| Crystal | Method | Remark | Top optical phonon [cm-1] | expt. |
|---|---|---|---|---|
| high quartz (SiO2) | rigid-ion Morse (force field) | without LO-TO splitting | 1077 | SiO2 (P42/mnm): highest zone-centre phonon 966.2 cm⁻¹ (Raman) |